crystal, symmetry, system, functional, remark, result, experimental value
brannerite-type ThTi2O6 (110) surface, -, -, DFT-r2SCAN, -, surface energy σ 0.85 J m⁻², -
Pb4Bi5Te5 (121) surface, Imm2, -, r²SCAN+rVV10, perhaps lowered by a distortion, surface energy σ 0.38 J m⁻², -
Ba3W2O9, R-3c, -, r²SCAN+rVV10, -, net magnetic moment μ 0.00 μB per atom, -
α-MoB, -, -, DFT-r2SCAN, -, enthalpy of formation -0.53 eV atom⁻¹, "formation enthalpy -0.5384 eV/atom (powder, 298 K)"
CuSb31O48, P1, -, r²SCANh, -, volume 17.0 A^3/atom, -
K4Hg2PoSe, Amm2, -, r²SCAN+rVV10, -, theoretical density 4.81 g/cc; ΔE vs. competing phases 171 meV per atom; crystal binding energy relative to isolated atoms 2.01 eV atom⁻¹, -
PbFCl-type PbIF, -, -, vdW-DF3-opt2, -, theoretical density 7.40 g/cc; ΔE vs. competing phases -17 meV per atom, -
W2Au, Cmme, -, OFR2, -, volume 16.1 A^3/atom, -
HfTa2B2C2, P63/mmc, -, DFT-r2SCAN, -, volume 10.6 A^3/atom, -
MgOsB2 (001) surface, Pnma, -, DFT-r2SCAN, -, surface energy σ 2.28 J m⁻², -
Ba2CaCu2Si2, R-3m, non-spin-polarized, r²SCAN+rVV10, -, theoretical density 4.16 g/cc; crystal binding energy relative to isolated atoms 3.87 eV atom⁻¹; D(E_F) 0.582 per eV per atom, -
Sr5La2Pd17, P-3m1, -, DFT-r2SCAN, -, theoretical density 8.86 g/cc; ΔE vs. competing phases 24 meV per atom; crystal binding energy relative to isolated atoms 4.28 eV atom⁻¹; D(E_F) 0.35 per eV per atom, -
Ti5CN3, R3m, -, DFT-r2SCAN, -, mean specific surface energy of the Wulff polyhedron 1.76 J m⁻²; Wulff area ratio A_{hkl}/A_total for the dominant form 97 %; ECS flatness 1; elongation ratio of the Wulff shape 1; ECS sphericity 0.82; 5 nm particle formation energy -1.416 eV atom⁻¹, -
Li2BaSi, Pmmn, -, r²SCAN+rVV10, -, enthalpy of formation -0.34 eV atom⁻¹, -
K2TeO3, P-3, (0001) surface, r²SCAN+rVV10, -, surface energy σ 0.35 J m⁻², -
PaPt5Si (111) surface, P4/mmm, -, DFT-r2SCAN, -, surface energy σ 1.50 J m⁻², -